We ran SevenNet-0 (machine-learned potential) on NaCl-type CaSe ((001) biaxial strain, ε = +2.4%) and found that its volume is 27 Å³ per atom.
We ran PET-MAD-S 1.6 (machine-learned potential) on face-centered cubic Al ((001) biaxial strain, ε = -0.75%) and found that its volume is 16 Å³ per atom. In the lab, unstrained Al (Fm-3m) shows a volume of 16.41 Å³/atom (diffraction).